DFT (r2SCAN) run on zircon-type lutetium vanadate in I41/amd, +1.5% uniaxial strain along [001] finished: average volume per atom = 12.8 Å³ per atom; vs measured: unstrained LuVO4 (I41/amd): volume 12.80 Å³/atom (298 K, diffraction)
PET-MAD-S 1.6 (machine-learned potential) run on InAl2As3 in P3m1 finished: average volume per atom = 24.7 Å³ per atom
MACE-MPA-0 (machine-learned potential) run on Sb2V2P3Cl3 in Pmm2, at 1 GPa finished: average volume per atom = 22.6 Å³ per atom
DFT (LDA) run on CuSe in P42/mmc finished: average volume per atom = 20.1 Å³ per atom; vs measured: CuSe (P63/mmc): volume 19.31 Å³/atom (diffraction)
PET-OMat-S (machine-learned potential) run on InBPAs in Pmm2 finished: average volume per atom = 19.3 Å³ per atom
DFT (r2SCAN) run on Hf4CN2 in Cmme, at 2.5 GPa finished: average volume per atom = 13.3 Å³ per atom
DFT (r2SCAN) run on TiRuO4 in P-421m finished: average volume per atom = 10.5 Å³ per atom
DFT (PBE) run on IrCu2Ti in F-43m finished: average volume per atom = 13.8 Å³ per atom
DFT (LDA) run on HgBa2CuO4 in P4/mmm, +3% biaxial strain in the (001) plane finished: average volume per atom = 17.6 Å³ per atom
DFT (r2SCAN) run on HfZrN2 in P4/mmm, +2% uniaxial strain along [100] finished: average volume per atom = 11.9 Å³ per atom
PET-OMAD-S (machine-learned potential) run on MgAu2SnSe4 in C2/m finished: average volume per atom = 23.1 Å³ per atom
PBEsol+D3(BJ) run on beta-anhydrous magnesium chloride, +1% biaxial strain in the (0001) plane finished: average volume per atom = 21.0 Å³ per atom; vs measured: unstrained MgCl2 (P-3m1): volume 22.68 Å³/atom (diffraction)
DFT (r2SCAN) run on bixbyite diindium trioxide in Ia-3 finished: average volume per atom = 13.2 Å³ per atom; vs measured: volume 12.94 Å³/atom (diffraction)
DFT (LDA) run on Mg2Ni in Fm-3m finished: average volume per atom = 17.9 Å³ per atom; vs measured: Mg2Ni (P6222): volume 17.25 Å³/atom (diffraction)
GFN1-xTB (tight binding) run on beta-gallium sesquioxide, -2% biaxial strain in the (100) plane finished: average volume per atom = 11.0 Å³ per atom; vs measured: unstrained Ga2O3 (C2/m): volume 10.44 Å³/atom (273 K, diffraction)
PBE+D3(BJ) run on TaWS3Se in P3m1 finished: average volume per atom = 18.7 Å³ per atom
DFT (PBE) run on KAsO2 in R-3m finished: average volume per atom = 14.7 Å³ per atom; vs measured: KAsO2 (Pbcm): volume 18.03 Å³/atom (diffraction)
SevenNet-0 (machine-learned potential) run on Ba2NbSnO6 in P4/mmm finished: average volume per atom = 14.8 Å³ per atom
PET-OMat-S (machine-learned potential) run on Fe3MnPtNi in P4mm, -1.5% biaxial strain in the (001) plane finished: average volume per atom = 11.5 Å³ per atom
AM05 run on copper aluminum dioxide (CuAlO2) in P3m1 finished: average volume per atom = 11.0 Å³ per atom; vs measured: CuAlO2 (R-3m): volume 10.04 Å³/atom (diffraction)
RPBE run on ordered GaP0.75Sb0.25 in Amm2, +1% uniaxial strain along [100] finished: average volume per atom = 24.3 Å³ per atom
MACE-MPA-0 (machine-learned potential) run on Mn5C2 in C2/c, -1.5% biaxial strain in the (001) plane finished: average volume per atom = 8.8 Å³ per atom; vs measured: unstrained Mn5C2 (C2/c): volume 9.66 Å³/atom (298 K, diffraction)
SevenNet-l3i5 (machine-learned potential) run on InAlO3 in R3c, +1.5% biaxial strain in the (0001) plane finished: average volume per atom = 10.8 Å³ per atom
DFT (PBE) run on Ba2HfO4 in I4/mmm finished: average volume per atom = 17.1 Å³ per atom
DFT (PBE) run on Na2PdC2 in P-3m1, +2% biaxial strain in the (0001) plane finished: average volume per atom = 19.2 Å³ per atom
DFT (PBE) run on ordered Na0.5Li0.5H in P4/mmm, +1% biaxial strain in the (001) plane finished: average volume per atom = 11.6 Å³ per atom
SevenNet-0+D3(BJ) (machine-learned potential) run on ordered AlP0.5Sb0.5 in Ima2 finished: average volume per atom = 24.0 Å³ per atom
DFT (PBE) run on EuZnS2 in R-3m finished: average volume per atom = 20.9 Å³ per atom
DFT (PBEsol) run on BaTaO3 in Pm-3m finished: average volume per atom = 13.6 Å³ per atom
EAM (force field) run on FeCo2Ni2 in I4/mmm finished: average volume per atom = 11.1 Å³ per atom
GFN1-xTB (tight binding) run on indium monophosphide (InP), -1% uniaxial strain along [110] finished: average volume per atom = 26.6 Å³ per atom; vs measured: unstrained InP (F-43m): volume 25.27 Å³/atom (diffraction)
DFT (PBEsol) run on Ga4Al3As6Sb in I-4m2 finished: average volume per atom = 23.7 Å³ per atom